Calculations on Cd3Mg2O6Zn in Cm, #8 with DFT (LDA) yield a V/N of 13 A^3/atom.
Calculations on CdSSeZn in I212121, #24 with DFT (PBE) yield a V/N of 25 A^3/atom.
With DFT (PBEsol), we obtain for ordered Zr0.25Hf0.75O2 in Cmmm, #65 a V/N of 13 A^3/atom.
Calculations on Ti2TaNbSi4 in Pmm2 with DFT (PBE) yield a V/N of 15 A^3/atom.
With SevenNet-0 (machine-learned potential), we obtain for LiNaO6Ta2 in R3, #146 a V/N of 12 A^3/atom.
With DFT (r2SCAN), we obtain for rock-salt ScS in Fm-3m a V/N of 18 A^3/atom. In experiments on ScS (Fm-3m), the volume is 17.23 Å³/atom (diffraction).
Calculations on ordered W0.5Mo0.5 in P4/mmm, #123 with PET-OMAD-S (machine-learned potential) yield a V/N of 16 A^3/atom.
With MACE-MPA-0 (machine-learned potential), we obtain for silicon dioxide in I-4, #82 (remark: doubtful) a V/N of 17 A^3/atom. Experiment gives SiO2 (P3121) a volume of 12.58 Å³/atom (diffraction).